Computed values

GeBi3SbTe7 [P3m1, No. 156]
functional: GLLB-SC
directional harmonic mean hole mass ⟨1/mh*⟩⁻¹: 0.110 m0

AlCl3 [C2/m, No. 12], uniaxially strained by +0.5% along [010]
functional: GW (G₀W₀@PBE)
calculated smallest direct gap: 7.935 eV

ZrHfN2 [P-6m2, No. 187], with the lattice vectors of ZrTiN2
functional: DFT (PBEsol)
calculated bandgap: 0.00 eV

cubic CsPbBr3 [Pm-3m, No. 221]
functional: CHGNet 0.3.0 (machine-learned potential)
average volume per atom: 43.8 Å³/atom
experiment: volume 40.45 Å³/atom (diffraction)

PbSnS2 [R-3m, No. 166]
functional: PET-OMat-S (machine-learned potential)
remark: without LO-TO splitting
highest-frequency Γ mode without LO–TO splitting: 220 cm-1

PbSnSeTe [P4/mmm, No. 123], uniaxially strained by +2% along [110]
functional: DFT-LDA
strain averaged over the two transverse directions: -0.086 %

rock-salt ZnTe [Fm-3m]
functional: revPBE
formation energy per atom: -0.17 eV/atom
experiment: ZnTe (F-43m): formation enthalpy -28.1 kcal/mol (298 K)

KScSiO4 [P63]
functional: WC
me*: 0.54 m0

In2GaAlO6 [P-6m2, No. 187]
functional: DFT (PBE)
calculated bandgap: 1.88 eV

PrBi2O4Br [P4/mmm, No. 123], with the lattice vectors of PrBi2O4I
functional: DFT (PBEsol)
DOS near EF (about ±0.2 eV): 1.047 states/eV per atom
spin polarization near the Fermi level: 97.25 %
maximum local spin moment: 1.782 Bohr magnetons

InGaAlP3 [Cc]
functional: DFT (PBE)
mass density: 3.739 g/cc
average nearest-neighbor distance: 2.409 Å
length of lattice vector a: 6.916 Å
b: 11.99 Å
c: 6.913 Å
angle β between the conventional lattice vectors a and c: 109.4 degrees

ZrPt2Si3 [Pmc21, No. 26]
functional: r2SCAN meta-GGA
DOS near EF (about ±0.4 eV): 0.360 states/eV per atom

PbSnO2 [P4mm, No. 99]
functional: DFT-LDA
B0: 46 GPa

cubic Sr2CaWO6
functional: MACE-MPA-0 (machine-learned potential)
average volume per atom: 14.6 Å³/atom
experiment: Sr2CaWO6 (P21/c): volume 13.84 Å³/atom (293 K, diffraction)

ScPO4 [I-4]
functional: r2SCAN meta-GGA
calculated bandgap: 5.77 eV
experiment: ScPO4 (I41/amd): band gap 7.2 eV

hexagonal diamond (C)
functional: r2SCAN meta-GGA
VRH shear modulus G: 555.8 GPa
VRH-averaged elastic modulus E: 1182 GPa
elastic tensor component C11: 1247 GPa
elastic tensor component C12: 93.92 GPa
elastic tensor component C13: 7.93 GPa
experiment: C (diamond, Fd-3m): shear modulus 534 GPa (natural diamond), Young's modulus 1141 GPa (indenter tip)